First-principles data

delafossite copper(I) gallium oxide, (112̄0) face, 8.9 Å film; DFT-LDA (remark: doubtful: it includes the strain energy of another functional's geometry); surface energy: 1.27 J/m²
NaTh₃ (No. 221), (111) face, 5.7 Å film; r2SCAN+SOC; work function Φ: 3.49 eV
SrCa₂AsBr₃ (No. 123); WC; me*: 0.41 m₀
Mo₃IrCuAl₃ (No. 156), neutral interstitial Ir, 32-atom cell, from the pure elements; PET-OMat-S (machine-learned potential); formation energy: -2.18 eV
orthorhombic barium difluoride; r2SCAN+rVV10; atomic volume: 17.5 Å³ per atom; vs expt.: BaF2 (Fm-3m): volume 19.86 Å³/atom (diffraction)
4H-germanium, (0001) face, 6.6 Å film, hydrogen-capped; HSE06 hybrid DFT; theoretical minimum direct band gap: 1.459 eV
Ag₅CuGe₂ (No. 25), Zn incorporated on the Ge sublattice (site 1 of 2), 25% Zn; vdW-DF; density of electronic states g(E) within roughly 0.4 eV on either side of the Fermi level: 0.326 states/eV per atom
ordered InSe₀.₇₅S₀.₂₅ (No. 4); DFT (PBEsol); atomic volume: 24.8 Å³ per atom
tantalum(V) oxide (Ta₂O₅), slab model of the (010) surface, about 13 Å thick, with S for the outermost O; DFT (PBEsol); mean distance to the closest neighbouring atom: 2.026 angstrom; thickness excluding van der Waals radii: 12.97 angstrom; minimum distance d_min from a substitution site to any atom in the rest of the slab: 2.233 angstrom
CsKPdBr₄ (No. 47); DFT (PBE); ρ: 3.509 g/cm³; mean distance to the closest neighbouring atom: 2.802 angstrom; a-axis length: 4.663 angstrom; unit-cell edge length b: 7.509 angstrom; unit-cell edge length c: 8.082 angstrom; avg. distance from K to its 8 NNs: 3.519 angstrom
fcc titanium, (110) face, 4.3 Å film; DFT (PBEsol); mean distance to the closest neighbouring atom: 2.708 angstrom; distance between the top and bottom atomic planes of the slab: 2.653 angstrom; separation of the closest pair of atoms: 2.653 angstrom
MoP (P-6m2), (11-20) surface, 8.0 Å film; DFT (PBEsol); mean distance to the closest neighbouring atom: 2.397 angstrom; distance between the top and bottom atomic planes of the slab: 6.631 angstrom; separation of the closest pair of atoms: 2.366 angstrom
ordered Ge₀.₅Si₀.₅O₂ (No. 14), (010) face, 8.7 Å film; DFT (PBE); electron affinity: 5.56 eV
ordered Ga₀.₂Al₀.₈Sb (No. 44), (100) face, 6.5 Å film; PBE+D3(BJ) (remark: doubtful: it includes the strain energy of another functional's geometry); surface energy: 0.80 J/m²
Mo₃InTe₃ (No. 176); PET-OMAD-S (machine-learned potential); isotropic shear modulus μ (Hill approximation): 23.17 GPa; Young's modulus (Voigt–Reuss–Hill average): 57.49 GPa; elastic stiffness constant C11: 45.87 GPa; elastic stiffness constant C12: 19.51 GPa; elastic stiffness constant C13: 18.68 GPa; elastic stiffness constant C33: 175.2 GPa
GeTi₃O₈ (No. 71); DFT (PBEsol); theoretical largest energy gap near the Fermi level: 1.377 eV; theoretical energy separation between the highest filled and lowest empty states: 1.377 eV